Simulation summary

crystal & symmetry & system & measured & method & remark & result \\
\hline
Cd$_2$Zr$_3$O$_8$ & C2/m & - & - & r²SCAN & - & wavenumber of the lowest-lying optical phonon at the Brillouin zone centre (negative if imaginary) 90.99 cm^-1; average electronic part of the relative permittivity 4.153; long-wavelength index of refraction (isotropic average) 2.038 \\
BaLaZn2Ge2 & P-3m1 & - & - & LAK & - & mean atomic volume 27 Å³ per atom \\
Ti$_4$IrCu & P4/mmm & - & - & PET-OMat-S (machine-learned potential) & without LO-TO splitting & ω$_{max}$(Γ) 338 cm^-1 \\
CuAgAl$_2$C$_2$O$_2$Cl$_8$ & P1 & +1.5% uniaxial strain along [010] & - & vdW-DF3-opt2 & - & computed E$_{gap}$ 3.6 eV \\
Ba$_2$Co$_2$OSe$_2$F$_2$ & I4/mmm & - & - & r²SCAN & - & volumetric mass density 5.972 g/cm3; mean distance to the closest neighbouring atom 2.449 angstrom; a-axis lattice constant 4.129 angstrom; c-axis length 19.72 angstrom; average Co-site bond length (2 nearest neighbors) 2.064 angstrom \\
LaNi$_2$Sn & R$\bar{3}$m & - & - & GGA-PBEsol & - & electronic density of states near the Fermi level (within about 0.2 eV) 0.823 states/eV per atom; mean Fermi speed 3.666 10⁵ m/s; polycrystalline shear modulus in the Voigt-Reuss-Hill approximation 34.81 GPa; E$_{Hill}$ 92.09 GPa; elastic stiffness coefficient c$_{11}$ 163.9 GPa; elastic stiffness coefficient c$_{12}$ 75.09 GPa \\
CdZn$_2$Se$_2$Te & Cmc2$_1$ & - & - & DFT-LDA & doubtful: it includes the strain energy of another functional's geometry & E$_{form}$ -0.5 eV/atom \\
TiMo$_2$Mn & F$\bar{4}$3m & - & - & r²SCAN & - & wavenumber of the lowest-lying optical phonon at the Brillouin zone centre (negative if imaginary) 223.4 cm^-1 \\
half-Heusler ErPtBi & - & -1% biaxial strain in the (001) plane & - & r²SCAN & - & maximum local spin moment 2.844 Bohr magnetons; E$_{strained}$ − E$_{unstrained}$ 2.510 meV atom⁻¹; avg. in-plane stress (+ = tension) -1.621 GPa \\
Föppl-structure LiO & - & -1.5% uniaxial strain along [11-20], other dimensions held & - & PET-OMAD-S+D3(BJ) (machine-learned potential) & - & E$_{strained}$ − E$_{unstrained}$ 1.020 meV atom⁻¹; σ (uniaxial, tension positive) -2.873 GPa \\
RhAsSe & P2$_1$3 & - & - & GGA-PBEsol & - & wavenumber of the lowest-lying optical phonon at the Brillouin zone centre (negative if imaginary) 122.8 cm^-1; average electronic part of the relative permittivity 21.16; long-wavelength index of refraction (isotropic average) 4.600; optical anisotropy Δn (n$_e$ − n$_o$) 0.000 \\
TaWMo$_2$C$_4$ & Pmm2 & - & - & r²SCAN & - & a-axis lattice constant 2.939 angstrom; lattice constant b 5.682 angstrom; c-axis length 5.094 angstrom; volumetric mass density 11.80 g/cm3; mean distance to the closest neighbouring atom 2.191 angstrom \\
ScVO$_4$ & Cmcm & - & ScVO4 (zircon, I41/amd): bulk modulus = 178 GPa (300 K, high-pressure powder XRD) & GGA-PBEsol & - & bulk modulus K 87 GPa \\
Cs4TeHI & I4mm & - & - & r²SCAN & - & computed E$_{gap}$ 2.5 eV \\
Mg$_2$Hg$_3$Se$_3$Te$_2$ & R3m & +3% biaxial strain in the (0001) plane & - & PET-OMAD-S+D3(BJ) (machine-learned potential) & - & wavenumber of the lowest-lying optical phonon at the Brillouin zone centre (negative if imaginary) 11.35 cm^-1 \\
Sc$_2$GaAlN$_4$ & I$\bar{4}$ & +2.4% biaxial strain in the (001) plane & - & M11 & - & computed minimum direct band gap 9.230 eV \\
AgInGeSe$_4$ & I$\bar{4}$ & +1.5% uniaxial strain along [001], other dimensions held & - & GGA-PBEsol & - & wavenumber of the lowest-lying optical phonon at the Brillouin zone centre (negative if imaginary) 48.59 cm^-1 \\
ZrNi$_4$Ga & F$\bar{4}$3m & - & - & PET-OMat-S (machine-learned potential) & - & E$_{form}$ -0.4 eV/atom \\
Ba$_2$CuZn & R3m & - & - & HSE06+D3(BJ) & - & computed E$_{gap}$ 0.0 eV \\
Ti$_3$Te$_5$Se & R3 & - & - & rVV10 & without LO-TO splitting & ω$_{max}$(Γ) 256 cm^-1 \\
Cd4HgS5 & I-4 & - & - & r²SCAN & doubtful & lattice thermal conductivity in the c direction at 300 K 2.281 W/m·K \\
K$_2$CdHgSb$_2$ & P$\bar{6}$m2 & - & - & GGA-PBEsol & - & bulk modulus K 24 GPa \\
Ca$_2$PtAu & Amm2 & - & - & r²SCAN & - & electronic density of states near the Fermi level (within about 0.2 eV) 0.343 states/eV per atom; mean Fermi speed 6.469 10⁵ m/s; Drude plasma energy ħω_p averaged over directions 4.532 eV; orientationally averaged ρλ figure of merit 18.60 10⁻¹⁶ Ω m² \\
BaCaS$_2$ & R$\bar{3}$m & +1.6% biaxial strain in the (0001) plane, other dimensions held & - & GGA-PBEsol & without LO-TO splitting & ω$_{max}$(Γ) 235 cm^-1 \\
ZrTiTe4 & P2/m & +2.4% biaxial strain in the (100) plane, other dimensions held & - & HSE06+D3(BJ) & - & computed E$_{gap}$ 0.0 eV \\
Pb$_2$GeSn & P3m1 & -0.8% biaxial strain in the (0001) plane & - & HSE03 & - & electronic density of states near the Fermi level (within about 0.2 eV) 0.129 states/eV per atom; E$_{strained}$ − E$_{unstrained}$ 1.136 meV atom⁻¹; avg. in-plane stress (+ = tension) -0.660 GPa \\
TiSnPtSe6 & Cm & - & - & GW (G0W0 from HSE06) & - & computed E$_{gap}$ 1.3 eV \\
Hg3Cu & I4/mmm & - & - & GGA-PBEsol & - & electronic density of states near the Fermi level (within about 0.2 eV) 0.346 states/eV per atom \\
Ba2O5I & C2 & - & - & r2SCAN+D3(BJ)-ATM & - & electronic density of states near the Fermi level (within about 0.2 eV) 0.514 states/eV per atom \\
TlAsF$_6$ & R$\bar{3}$ & -3% biaxial strain in the (11-20) plane & - & r²SCAN & - & ε(0) 8 \\
SrMgC$_2$O$_6$ & R$\bar{3}$ & - & - & GGA-PBEsol & - & elastic stiffness coefficient c$_{33}$ 92.43 GPa; elastic stiffness coefficient c$_{44}$ 30.98 GPa; Poisson's ratio (Hill) 0.315; longitudinal sound velocity v$_l$ (polycrystalline) 6.326 km s⁻¹; S-wave velocity of the polycrystalline material 3.286 km s⁻¹; θ$_D$ from the mean sound velocity 486.1 K \\
MgNb$_2$Ni$_3$ & P4/mmm & -1.6% biaxial strain in the (001) plane & - & PET-OMAD-S (machine-learned potential) & - & mean atomic volume 14 Å³ per atom \\